DFT results

With HSE12, we obtain for Au substituting for Co in L12 TaCo3 (Pm-3m) (1 in 24) an average DOS within approximately ±0.4 eV of the Fermi level of 0.357 states/eV per atom. With HSEsol, we obtain for the (001) surface of orthorhombic La2PtPd2 intermetallic (Immm, orthorhombic) (12.1 Å thick) a work function of 2.29 eV. With Stillinger-Weber (force field), we obtain for tetragonal cadmium mercury zinc selenide Cd2Hg2ZnSe5 (I-4m2, tetragonal) a Hill-averaged shear modulus GH of 24.94 GPa, an E_Hill of 65.01 GPa, a c11 of 94.30 GPa, a c12 of 31.35 GPa, a c13 of 41.01 GPa and a c33 of 80.40 GPa. Calculations on the (100) surface of Z phase (CrTaN) (4.5 Å thick) with TM (remark: doubtful: it includes the strain energy of another functional's geometry) yield a specific surface energy of 3.54 J/m2. Calculations on a neutral zirconium monovacancy (V_Zr) (14-fold site) in trigonal Zr6FeBi2 intermetallic (P31m, trigonal) (periodic cell with 27 atoms) with HISS yield an average DOS within approximately ±0.4 eV of the Fermi level of 0.555 states/eV per atom. Calculations on the monoclinic potassium gallium selenide KGaSe2 (001) surface (C2/c, monoclinic) (16.1 Å thick) with HSE yield a theoretical direct gap Eg,dir of 3.436 eV. Calculations on the (110) surface of tetragonal IrNiCu2 intermetallic (P4mm, tetragonal) (3.7 Å thick) with HSE yield a work function of 4.80 eV. Calculations on triclinic hafnium niobium tungsten carbide Hf2NbWC3 (P-1, triclinic) with TM yield an average DOS within approximately ±0.4 eV of the Fermi level of 0.356 states/eV per atom. With BEEF-vdW, we obtain for a nanosheet of Ga6Te4SeS (remark: doubtful) an electron affinity of 3.98 eV. Calculations on rhombohedral titanium vanadium telluride Ti3VTe8 (R-3m, rhombohedral) with r2SCAN+D3(BJ) yield an average volume per atom of 27.6 Å³ per atom. Calculations on tetragonal yttrium scandium aluminum nitride Y2ScAlN4 (I-4, tetragonal) with r²SCAN yield an E_f of -1.61 eV/atom. With HISS, we obtain for the (10-11) surface of Ba2SeH2 (P-3m1) (6.9 Å film) an E_vac − E_VBM of 4.33 eV. With r²SCAN, we obtain for the (110) surface of tetragonal Nb2Ru3Al intermetallic (P4/mmm, tetragonal) (6.6 Å thick) a specific surface energy of 2.26 J/m2. With vdW-DF-cx, we obtain for the (010) surface of monoclinic La5Ag4 intermetallic (C2/m, monoclinic) (4.0 Å thick) an average DOS within approximately ±0.2 eV of the Fermi level of 1.466 states/eV per atom. Calculations on a titanium atom occupying a cobalt lattice site (Ti_Co) in hexagonal cobalt silicide Co3Si (P63/mmc, hexagonal) (sublattice concentration 1/18) with r2SCAN+rVV10 yield an average DOS within approximately ±0.4 eV of the Fermi level of 0.996 states/eV per atom. With r²SCAN, we obtain for the (10-10) surface of NiAs-type AlP (P63/mmc) (18.6 Å film) a specific surface energy of 1.18 J/m2. Calculations on a tin atom occupying a gallium lattice site (Sn_Ga) (site 1 of 3) in orthorhombic Sr2Au3CuGa4 intermetallic (C222, orthorhombic) (sublattice concentration 1/12) with GGA-PBEsol yield an average DOS within approximately ±0.4 eV of the Fermi level of 0.428 states/eV per atom. With r²SCAN, we obtain for C14 ErMg2 an average volume per atom of 25.9 Å³ per atom. Experimentally, it has a volume of 25.20 Å³/atom (diffraction). Calculations on a thin film exposing the (110) face of MnAu2Zn intermetallic (~9 Å thick, outermost Au replaced by Pt) with GAM yield a net spin moment of 1.13 Bohr magnetons per atom. With GGA-PBEsol, we obtain for a neutral gallium monovacancy (V_Ga) (5-fold site) in tetragonal YCu2Ga2 intermetallic (P4/nmm, tetragonal) (periodic cell with 30 atoms) an average DOS within approximately ±0.4 eV of the Fermi level of 0.515 states/eV per atom. With r2SCAN+rVV10+SOC, we obtain for a neutral Ga vacancy (site 3 of 4) in Y2AgGa9 (P4/mmm) (24-atom cell, from the pure elements) (remark: doubtful: it includes the strain energy of another functional's geometry) an E_f of 0.70 eV. Calculations on an aluminum atom occupying a germanium lattice site (Al_Ge) in hexagonal cobalt germanide Co5Ge3 (P63/mcm, hexagonal) (sublattice concentration 1/12) with HSE (remark: doubtful: it includes the strain energy of another functional's geometry) yield an energy of substitution of -1.85 eV. Calculations on the monoclinic strontium calcium selenide SrCa5Se6 (010) surface (C2/m, monoclinic) (12.6 Å thick) with HISS yield a theoretical Eg of 3.12 eV. With r²SCAN, we obtain for hexagonal Ti3Zr3Ge2Si (P-62m, hexagonal) an average volume per atom of 18.0 Å³ per atom. With r2SCAN+D3(BJ), we obtain for rhombohedral Ba2NF (R-3m, rhombohedral) an average volume per atom of 22.6 Å³ per atom. With BLYP, we obtain for a molybdenum atom occupying a manganese lattice site (Mo_Mn) in tetragonal MgMnPt2 intermetallic (P4/mmm, tetragonal) (sublattice concentration 1/8) (remark: not the ground state; doubtful: it includes the strain energy of another functional's geometry) an energy of substitution of 1.81 eV. Calculations on the orthorhombic yttrium platinum germanide YPt4Ge (001) surface (Pmma, orthorhombic) (20.5 Å thick) with r²SCAN yield an average DOS within approximately ±0.2 eV of the Fermi level of 0.340 states/eV per atom. Calculations on InScAl2O6 (Cm) with LDA (remark: doubtful: it includes the strain energy of another functional's geometry) yield an energy of mixing ΔE_mix (reference states: InSc3O6 and InAl3O6, both in space group Cm) of -23.82 meV/atom. Calculations on the monoclinic barium scandium copper telluride BaScCuTe3 (010) surface (P21/m, monoclinic) (8.5 Å thick) with HISS+SOC yield an electron affinity of 3.05 eV. Calculations on the monoclinic NbAlO4 (110) surface (3.6 Å thick) with HSE yield a theoretical direct gap Eg,dir of 5.643 eV. Calculations on monoclinic TaNi4Ga intermetallic (C2/m, monoclinic) with r²SCAN yield a shortest interatomic distance of 2.532 angstrom. With HSE, we obtain for Sr3Mg2Cu2As4 (P-3m1) a theoretical maximum gap around the Fermi energy of 1.094 eV and a theoretical HOMO-LUMO gap of 1.094 eV.